First-principles data

At the HSE06 level, In2Al3P5 (I-4m2) shows an atomic volume of 22.5 A^3/atom.
According to PET-MAD-S 1.6 (machine-learned potential), Nb6CN5 (P-31m) has an atomic volume of 10.8 A^3/atom.
According to HSE06, Cs2SnCl4I2 (No. 139) has an atomic volume of 38.5 A^3/atom.
According to vdW-DF2, SnBi4S7 (No. 164) (ε_[11-20] = +1.2%, uniaxial) has an atomic volume of 29.0 A^3/atom.
At the r²SCAN+D3(BJ)-ATM level, CaAg4P2 (No. 65) (under biaxial strain of +0.8% in the (001) plane) shows an atomic volume of 18.2 A^3/atom.
According to PET-OMat-S (machine-learned potential), Mn2RuSi (No. 47) has an atomic volume of 12.1 A^3/atom.
At the PET-MAD-S 1.6 (machine-learned potential) level, naquite (FeSi) (under biaxial strain of +1% in the (001) plane) shows an atomic volume of 10.8 A^3/atom.
At the LDA level, Pd (ε_[110] = +1.2%, uniaxial) shows an atomic volume of 14.1 A^3/atom. Experimentally, unstrained Pd (Fm-3m) has a volume of 14.71 Å³/atom (diffraction).
At the PET-OMAD-S+D3(BJ) (machine-learned potential) level, LuCoH6 (No. 166) (under biaxial strain of +1.5% in the (0001) plane) shows an atomic volume of 6.8 A^3/atom.
According to r2SCAN, wurtzite ZnTe (No. 186) has an atomic volume of 28.6 A^3/atom. In the lab, it shows a volume of 27.59 Å³/atom (diffraction).
According to PBEsol, Ag2InGaTe4 (I-4) (at 2 GPa) has an atomic volume of 30.2 A^3/atom.
At the vdW-DF-cx level, Mo2Ag2Cu (No. 107) (ε_[001] = +1.6%, uniaxial) shows an atomic volume of 15.2 A^3/atom.
At the LDA level, magnesite (MgCO3) shows an atomic volume of 8.9 A^3/atom. As measured, it has a volume of 9.30 Å³/atom (diffraction).
At the PBEsol level, Be2LiGaSe4 (No. 121) shows an atomic volume of 19.5 A^3/atom.
According to PET-OMat-S (machine-learned potential), Cs2NaYCl6 (Fm-3m) has an atomic volume of 32.4 A^3/atom. In experiments on it, the volume is 30.97 Å³/atom (diffraction).
According to HISS, Ti5Ir3 (No. 123) has an atomic volume of 14.9 A^3/atom.